DFT results

Dy4Se7 [P-4m2], neutral Se vacancy, Se-rich; r2SCAN meta-GGA; formation energy: -0.90 eV
Ag8MgZn15B8O32 [I-4]; r2SCANh; theoretical bandgap: 1.89 eV
PbFeO(BO3) [Pnma]; r2SCAN+rVV10; compression modulus: 76 GPa
BiOS [I4/mmm]; DD-r2SCANH with spin-orbit coupling; theoretical bandgap: 1.02 eV
Ba2RhZn [P63/mmc]; r2SCAN+rVV10; theoretical bandgap: 0.00 eV
(01-13)-oriented Sc3Ni2Ir surface [P-3m1]; r2SCAN+rVV10; γ_surf: 1.84 J m-2
(10-1)-oriented Fe4Ti2O9 surface [Cc]; r2SCAN meta-GGA; γ_surf: 1.05 J m-2
Zr3GeC [Cmcm]; r2SCAN meta-GGA; total magnetic moment per atom: 0.00 μ_B/atom
BiCuO2 [P21/m]; rev-vdW-DF2; ρ: 7.71 g/cm³; signed distance to the hull of all other phases (positive above): 15 meV per atom
NbCr11Si24 [F222]; r2SCANh; largest site-resolved magnetic moment: 0.36 μ_B; net magnetization: 0.03 T
In4GeSe4 [Pa-3], interstitial H; r2SCAN, against HSE06's band edges; formation energy of H_i⁺ at the VBM: 0.21 eV
(112)-oriented WCoB surface [Pnma]; r2SCAN meta-GGA (remark: on (112), next to Co and W); final-state energy for H2O dissociation onto adjacent sites (r2SCAN): -2.16 eV
magnesium metaphosphate [C2/c]; HSE06 hybrid DFT; theoretical bandgap: 7.78 eV
RbPd4S2 [P42/mnm]; r2SCAN meta-GGA; compression modulus: 77 GPa
Sc2O2Te [I4/mmm], face: (0 0 1); r2SCAN, with faces that a learned potential relaxed and DFT didn't; E_form of a 5 nm particle from MLFF-relaxed slabs not re-relaxed in DFT: -2.889 eV per atom
(110)-oriented Ti8O9 surface [C2/m]; r2SCAN meta-GGA; γ_surf: 1.09 J m-2
Y3Te2Se [C2/m]; r2SCAN+rVV10; cell volume per atom: 27.2 A^3/atom
(012)-oriented Hf2PtCu surface [P21/m], slab: large; r2SCAN meta-GGA; r²SCAN ΔE_ads(C): 1.17 eV; r²SCAN ΔE_ads(O): -3.02 eV; difference in adsorption energies (C minus O) at the r²SCAN level: 4.187 eV
Y2Te4O11 [C2/c]; r2SCAN meta-GGA; ρ: 5.80 g/cm³; signed distance to the hull of all other phases (positive above): -12 meV per atom; cohesive energy: 4.85 eV per atom
grossular (Ca3Al2Si3O12); HSE06 hybrid DFT; cell volume per atom: 10.4 A^3/atom [experiment: volume 10.38 Å³/atom (205 K, diffraction)]
(010)-oriented nickel tungstate surface [P2/c], on: cation, u: Ni 0 W 0; r2SCAN+U with 0 eV on Ni and 0 eV on W; ΔE_ads(H2O) at a metal/metalloid cation site: -0.99 eV; ΔE_ads(NH3) at a metal/metalloid cation site: -1.26 eV; ΔΔE_ads(H2O − NH3) at a metal/metalloid ion site: 0.26 eV
AgMg2InSe4 [Pmn21]; r2SCAN+rVV10; ρ: 4.54 g/cm³; signed distance to the hull of all other phases (positive above): 18 meV per atom; cohesive energy: 3.50 eV per atom
HfTa2N [P4/nmm], dilute-limit Ni incorporation; r2SCAN meta-GGA; solution energy of Ni relative to its pure element: 0.14 eV; Ni dissolution enthalpy under solute-saturated conditions: 0.90 eV; lattice volume change per dissolved nickel atom: -8.3 Å^3
hexagonal GST-147 [P-3m1]; vdW-DF3-opt2; ρ: 6.39 g/cm³; signed distance to the hull of all other phases (positive above): 0 meV per atom [experiment: density 6.503 g/cm³ (trigonal, calculated from lattice parameters)]